Calculated properties

In experiments on Hg2V2O7 (Pnma), the volume is 12.73 Å³/atom (diffraction). With DFT-PBEsol, we obtain for Hg2V2O7 (C2/m) a mean atomic volume of 14.7 Å^3/atom.

With SevenNet-l3i5 (machine-learned potential), we obtain for In4SnO8 (C2/m) a mean atomic volume of 15.1 Å^3/atom.

Calculations on Zr2CrMnFe2 (C2/m) with DFT-PBEsol yield a mean atomic volume of 13.9 Å^3/atom.

Experimentally, RhNbSi (Pnma) has a volume of 14.48 Å³/atom (diffraction). With vdW-DF-cx, we obtain for RhNbSi (F-43m) a mean atomic volume of 16.9 Å^3/atom.

With DFT (r2SCAN), we obtain for SnGa₄Sb₂S (I-42m) a mean atomic volume of 26.9 Å^3/atom.

With r2SCAN+D4, we obtain for InCuBa₂ (Fm-3m) a mean atomic volume of 34.8 Å^3/atom.

Calculations on ordered Ga₀.₅Al₀.₅As (P3m1) (under biaxial strain of +0.5% in the (0001) plane) with DFT-PBEsol yield a mean atomic volume of 23.0 Å^3/atom.

When HgS (F-43m) is measured, the volume is 25.05 Å³/atom (diffraction). Calculations on beta-HgS (F-43m) with rev-vdW-DF2 yield a mean atomic volume of 26.4 Å^3/atom.

With hybrid DFT (HSE06), we obtain for PbSnSSe (R-3m) (-1% biaxial strain in the (0001) plane) a mean atomic volume of 26.6 Å^3/atom.

Calculations on Al₂In₂P₃As (R3m) (uniaxial strain ∥ [0001]: +1%) with PET-OMat-S+D3(BJ) (machine-learned potential) yield a mean atomic volume of 23.5 Å^3/atom.

Calculations on GaFe₅ (C2/m) (uniaxial strain ∥ [010]: +2.4%) with DFT (r2SCAN) yield a mean atomic volume of 12.1 Å^3/atom.

With DFT (r2SCAN), we obtain for SrCaSc4O8 (F-43m) a mean atomic volume of 13.7 Å^3/atom.

With hybrid DFT (HSE06), we obtain for Pb₂OFI (Cmme) a mean atomic volume of 24.3 Å^3/atom.

Calculations on Mg₄CdSeTe₄ (I4/mmm) (under 4 GPa) with PET-OMAD-S (machine-learned potential) yield a mean atomic volume of 23.4 Å^3/atom.

With DFT-PBEsol, we obtain for ordered Ba₀.₅Sr₀.₅Mg₂ (Imm2) a mean atomic volume of 33.2 Å^3/atom.

With optB88-vdW, we obtain for NiSiGe (F-43m) a mean atomic volume of 15.0 Å^3/atom.

Calculations on LaCu2Si3 (P6/mmm) with hybrid DFT (HSE06) yield a mean atomic volume of 16.2 Å^3/atom.

In the lab, unstrained V3Ge (Pm-3n) shows a volume of 13.55 Å³/atom (diffraction). Calculations on A15 V₃Ge (Pm-3n) (uniaxial strain ∥ [110]: -1.2%) with DFT (r2SCAN) yield a mean atomic volume of 13.2 Å^3/atom.

Calculations on CdLiRbF₆ (P312) with HSE03 yield a mean atomic volume of 17.4 Å^3/atom.

Calculations on ScAl5N6 (P3m1) (+1.5% biaxial strain in the (0001) plane) with DFT (r2SCAN) yield a mean atomic volume of 11.2 Å^3/atom.

Calculations on Au₅Cu (Cmmm) with DFT (r2SCAN) yield a mean atomic volume of 16.6 Å^3/atom.

With hybrid DFT (HSE06), we obtain for Mg₃CdSe₂STe (Cm) a mean atomic volume of 27.6 Å^3/atom.

Calculations on ZnPtSrBa (R3m) with SevenNet-l3i5 (machine-learned potential) yield a mean atomic volume of 37.3 Å^3/atom.

Calculations on ullmannite-type BiIrTe with DFT (r2SCAN) yield a mean atomic volume of 23.6 Å^3/atom.

Calculations on AlGa₃PAs₃ (R3m) (under biaxial strain of +1.2% in the (11-20) plane) with DFT (r2SCAN) yield a mean atomic volume of 22.5 Å^3/atom.

Calculations on GaHg₂CuSe₃S (Cm) with DFT (r2SCAN) yield a mean atomic volume of 24.6 Å^3/atom.

With PBEsol0+SOC, we obtain for Cd2Hg2SeTe3 (R3m) a mean atomic volume of 32.2 Å^3/atom.

Calculations on Ga₂NAs (R3m) (under 6 GPa) with SCAN yield a mean atomic volume of 15.8 Å^3/atom.

With DFT (r2SCAN), we obtain for Au₃Ag₃Pt₂ (Fmmm) a mean atomic volume of 16.7 Å^3/atom.

Calculations on RuMo (P-6m2) with DFT-PBEsol yield a mean atomic volume of 14.3 Å^3/atom.

Calculations on InCa₄ (I4/m) with PET-OMAD-S (machine-learned potential) yield a mean atomic volume of 35.7 Å^3/atom.

Experimentally, LaTaO4 (Cmc21) at ambient pressure has a volume of 13.72 Å³/atom (diffraction). With r2SCAN+D3(BJ)-ATM, we obtain for LaTaO4 (I41/a) (at 1.5 GPa) a mean atomic volume of 13.9 Å^3/atom.